HSE06 predicts that Rb2YScS4 in P-3m1 has a lattice constant a of 3.956 Å, a lattice constant c of 15.23 Å, a density of 3.483 g/cm³, a mean distance to the nearest neighbour of 2.845 Å and a shortest distance between two atoms of 2.652 Å. r²SCAN predicts that Te_Se (site 1 of 6) in CdZn5Se6 in Cm (substituted fraction x = 1/18) has a lattice constant a of 15.13 Å, a lattice constant b of 4.063 Å, a lattice constant c of 9.736 Å, a mean distance from the doped site to its 4 nearest neighbours of 2.621 Å and a change in volume per atom of 1.312 %. r²SCAN predicts that La6Ge2AsTe3 in P-1 has a lattice constant a of 4.489 Å, a lattice constant b of 9.100 Å and a lattice constant c of 10.15 Å. r²SCAN predicts that Pb_Ga (site 1 of 6) in Ga6PAs4Sb in Cm (substituted fraction x = 1/18) has a lattice constant a of 15.05 Å, a lattice constant b of 4.075 Å, a lattice constant c of 9.718 Å, a mean distance from the doped site to its 4 nearest neighbours of 2.756 Å and a change in volume per atom of 2.467 %. r²SCAN predicts that Ni substituting for Ag in LaAgCdP2 in P3m1 (1 in 9) has a lattice constant a of 4.278 Å, a lattice constant c of 7.057 Å, a mean distance from the doped site to its 7 nearest neighbours of 2.840 Å and a change in volume per atom of -0.760 %. r2SCAN+rVV10 gives As_Te (site 5 of 6) in HfMo3Se2Te6 in P3m1 (substituted fraction x = 1/24) a lattice constant a of 3.566 Å, a lattice constant c of 27.52 Å, a mean distance from the doped site to its 3 nearest neighbours of 2.509 Å and a change in volume per atom of -0.826 %. r²SCAN gives SrAg2Zn in R3m a lattice constant a of 4.581 Å, a lattice constant c of 16.09 Å, a density of 6.281 g/cm³, a mean distance to the nearest neighbour of 2.822 Å and a shortest distance between two atoms of 2.653 Å. r²SCAN gives Ti4InSbN2 in P-6m2 a lattice constant a of 3.185 Å, a lattice constant c of 13.22 Å, a density of 6.518 g/cm³, a mean distance to the nearest neighbour of 2.310 Å and a shortest distance between two atoms of 2.098 Å. HSE06 gives Cs3K2AgSb2 in C2/m a lattice constant a of 10.91 Å, a lattice constant b of 6.300 Å, a lattice constant c of 10.56 Å, a density of 4.038 g/cm³, a mean distance to the nearest neighbour of 3.364 Å and a mean distance from Ag to its 2 nearest neighbours of 2.704 Å. PBEsol gives Ge_Bi in AmBi in R-3m (substituted fraction x = 1/14) a lattice constant a of 4.468 Å, a lattice constant c of 11.04 Å, a mean distance from the doped site to its 6 nearest neighbours of 3.027 Å and a change in volume per atom of -1.698 %. PBEsol predicts that wurtzite InSb in P6_3mc has a lattice constant a of 4.596 Å and a lattice constant c of 7.577 Å. When InSb (P63mc) is measured, a = 4.571, c = 7.522 Å (nanostructure, X-ray diffraction). r²SCAN gives Au_Pt in Ca3Pt6PdB2 in C2/m (substituted fraction x = 1/18) a lattice constant a of 9.530 Å, a lattice constant b of 5.508 Å, a lattice constant c of 8.231 Å, a mean distance from the doped site to its 2 nearest neighbours of 2.371 Å and a change in volume per atom of 0.562 %. r²SCAN predicts that Hf substituting for Ta in TaNb2Ge6 in C222 (1 in 4) has a lattice constant a of 4.986 Å, a lattice constant b of 8.635 Å, a lattice constant c of 6.786 Å, a mean distance from the doped site to its 10 nearest neighbours of 2.825 Å and a change in volume per atom of 0.713 %. HSE06 predicts that In2Ga2P3As in Pm has a lattice constant a of 7.029 Å, a lattice constant b of 4.050 Å and a lattice constant c of 13.48 Å. r²SCAN gives Ta_Nb in a sheet of NbSn3S8 (substituted fraction x = 1/4) a lattice constant a of 3.598 Å, a lattice constant b of 12.88 Å, a height between the outermost atoms of 3.035 Å, a mean distance from the doped site to its 6 nearest neighbours of 2.479 Å and a change in area per atom of -0.017 %. r²SCAN gives In_Pt in fluorite-type PtAl2 (substituted fraction x = 1/16) a lattice constant a of 5.934 Å, a mean distance from the doped site to its 8 nearest neighbours of 2.761 Å and a change in volume per atom of 1.489 %. r2SCAN+D3(BJ) predicts that Sb_Se (site 2 of 4) in HfSeTe in Pm (substituted fraction x = 1/8) has a lattice constant a of 6.666 Å, a lattice constant b of 3.854 Å, a lattice constant c of 13.21 Å, a mean distance from the doped site to its 3 nearest neighbours of 2.879 Å and a change in volume per atom of -0.438 %. r²SCAN predicts that Zn_Ni in ScNi4Au in F-43m (Zn doping level: 6.25%) has a lattice constant a of 6.776 Å, a mean distance from the doped site to its 6 nearest neighbours of 2.416 Å and a change in volume per atom of 0.956 %. r²SCAN gives La4Sn2O in I4/mmm a lattice constant a of 4.869 Å, a lattice constant c of 17.67 Å, a density of 6.415 g/cm³, a mean distance to the nearest neighbour of 2.868 Å and a shortest distance between two atoms of 2.434 Å. r²SCAN gives TiIr in P4/mmm a lattice constant a of 2.929 Å, a lattice constant c of 3.466 Å, a density of 13.41 g/cm³, a mean distance to the nearest neighbour of 2.700 Å and a mean distance from Ir to its 12 nearest neighbours of 2.777 Å. Measurements on it find a = 2.915, c = 3.468 Å (tetragonally distorted CsCl type). r²SCAN gives a vanadium dopant on a tungsten site in WP2 in C2/m (substituted fraction x = 1/12) a lattice constant a of 8.484 Å, a lattice constant b of 3.186 Å, a lattice constant c of 7.435 Å, a mean distance from the doped site to its 11 nearest neighbours of 2.654 Å and a change in volume per atom of -0.523 %. r2SCAN+rVV10 gives Ga_Cu in orthorhombic CuGeO3 (substituted fraction x = 1/6) (remark: not the ground state) a lattice constant a of 8.308 Å, a lattice constant b of 2.959 Å, a lattice constant c of 4.754 Å, a mean distance from the doped site to its 4 nearest neighbours of 1.899 Å and a change in volume per atom of 0.264 %. r²SCAN gives La2Ni2Zn in Immm a lattice constant a of 4.402 Å, a lattice constant b of 5.480 Å and a lattice constant c of 8.430 Å. In experiments on La2Ni2Zn (Immm), a = 4.381, b = 5.459, c = 8.605 Å (single crystal, single-crystal diffraction, on the paper's own axes). r²SCAN gives Y3RhGe3 in P-1 a lattice constant a of 4.256 Å, a lattice constant b of 5.780 Å and a lattice constant c of 13.17 Å.